Calculated properties

r²SCAN+rVV10 predicts that a 2D form of tungsten sulfide (WS$_2$) (untwisted bilayer, S facing a hollow of the other layer) has a lattice parameter along the a axis of 3.174 Å, a ⟨d$_{NN}$⟩ of 2.408 Å, a separation of the outermost nuclei along the surface normal of 9.403 Å and an interlayer separation d (center to center) of 6.277 Å. PBEsol gives intermetallic Ti$_2$TaNbRu$_4$ (space group P4/mmm) (2/2 superlattice) (remark: doubtful: differences from other cells or methods may come from unequal k-meshes, smearings or other settings) a lattice parameter along the a axis of 3.052 Å, a c-axis lattice parameter of 25.36 Å, an average distance from Nb to its 14 nearest neighbors of 2.895 Å and an average distance from Ta to its 14 nearest neighbors of 2.871 Å. PBE+D3(BJ) predicts that a 2D form of platinum telluride (PtTe$_2$) has a lattice parameter along the a axis of 3.971 Å, a ⟨d$_{NN}$⟩ of 2.690 Å and a separation of the outermost nuclei along the surface normal of 2.816 Å. PBEsol predicts that scandium indium aluminum nitride (ScInAlN$_3$) (space group P3m1) has a lattice parameter along the a axis of 3.122 Å, a c-axis lattice parameter of 7.612 Å, a crystallographic density D$_x$ of 5.913 g/cc, a ⟨d$_{NN}$⟩ of 2.171 Å and an average distance from Sc to its 6 nearest neighbors of 2.211 Å. PBE+D3(BJ) predicts that a 2D form of indium gallium selenide (InGaSe$_2$) (bilayer, one layer rotated by 180°, Se directly above Ga) has a lattice parameter along the a axis of 3.892 Å, a ⟨d$_{NN}$⟩ of 2.571 Å, a separation of the outermost nuclei along the surface normal of 13.33 Å and an interlayer separation d (center to center) of 8.211 Å. PBEsol gives GaPO4 (space group I-4) a lattice parameter along the a axis of 4.933 Å, a c-axis lattice parameter of 7.428 Å, a crystallographic density D$_x$ of 3.025 g/cc, a ⟨d$_{NN}$⟩ of 1.589 Å and an average distance from Ga to its 4 nearest neighbors of 1.825 Å. Experimentally, GaPO4 (trigonal (quartz form), P3121) has a density of 3.54 g/cm³ (X-ray density). PBEsol predicts that intermetallic Fe$_2$CoPt (space group Pmmm) has a lattice parameter along the a axis of 2.641 Å, a b lattice parameter of 3.519 Å, a c-axis lattice parameter of 5.239 Å, a crystallographic density D$_x$ of 12.47 g/cc, a ⟨d$_{NN}$⟩ of 2.496 Å and an average distance from Co to its 12 nearest neighbors of 2.552 Å. PBEsol predicts that calcium chloride (CaCl$_2$) (space group Fm$\bar{3}$m) has a lattice parameter along the a axis of 6.629 Å, a crystallographic density D$_x$ of 2.530 g/cc, a ⟨d$_{NN}$⟩ of 2.870 Å and an average distance from Ca to its 8 nearest neighbors of 2.870 Å. As measured, CaCl2 (Pnnm) has a density of 2.1 g/cm³ (298 K). rev-vdW-DF2 gives a 2D form of GeBiSbSe$_4$ a lattice parameter along the a axis of 4.033 Å, a ⟨d$_{NN}$⟩ of 2.805 Å and a separation of the outermost nuclei along the surface normal of 10.59 Å. PBEsol predicts that intermetallic Y$_2$PtAuZn$_2$ (space group P4mm) (2/2 superlattice) (remark: doubtful: the k-mesh, or the interpolation on it, may be too coarse) has a lattice parameter along the a axis of 3.514 Å and a c-axis lattice parameter of 18.54 Å. PBE+D3(BJ) gives a 2D form of ZrAsBr (parallel-stacked bilayer, As on top of Br) a lattice parameter along the a axis of 3.778 Å, a ⟨d$_{NN}$⟩ of 2.691 Å, a separation of the outermost nuclei along the surface normal of 10.04 Å and an interlayer separation d (center to center) of 6.751 Å. rev-vdW-DF2 gives a sheet of MoTe2 (two layers, parallel, Te over Te) a lattice parameter along the a axis of 3.539 Å, a ⟨d$_{NN}$⟩ of 2.731 Å, a separation of the outermost nuclei along the surface normal of 11.45 Å and an interlayer separation d (center to center) of 7.823 Å. rev-vdW-DF2 predicts that a 2D form of GeSb$_2$Te$_4$ (bilayer, parallel stacking, Te above subsurface Te) has a lattice parameter along the a axis of 4.256 Å, a ⟨d$_{NN}$⟩ of 2.985 Å, a separation of the outermost nuclei along the surface normal of 24.96 Å and an interlayer separation d (center to center) of 13.89 Å. PBE+D3(BJ) predicts that a 2D form of platinum selenide (PtSe$_2$) (bilayer, 0° twist, Se atop Se) has a lattice parameter along the a axis of 3.704 Å, a ⟨d$_{NN}$⟩ of 2.517 Å, a separation of the outermost nuclei along the surface normal of 8.828 Å and an interlayer separation d (center to center) of 6.173 Å. PBEsol gives gallium aluminum nitride (GaAlN$_2$) (space group P3m1) a lattice parameter along the a axis of 3.146 Å, a c-axis lattice parameter of 5.096 Å, a crystallographic density D$_x$ of 4.741 g/cc, a ⟨d$_{NN}$⟩ of 1.909 Å and an average distance from Ga to its 4 nearest neighbors of 1.940 Å. PBEsol predicts that Heusler TiCo2Sn (space group Fm-3m) has a lattice parameter along the a axis of 6.005 Å, a crystallographic density D$_x$ of 8.726 g/cc, a ⟨d$_{NN}$⟩ of 2.600 Å and an average distance from Ti to its 8 nearest neighbors of 2.600 Å. As measured, TiCo2Sn (Fm-3m) has a = 6.07 Å (L2_1 full Heusler) and a density of 8.49 g/cm³ (AlCu2Mn type, X-ray density).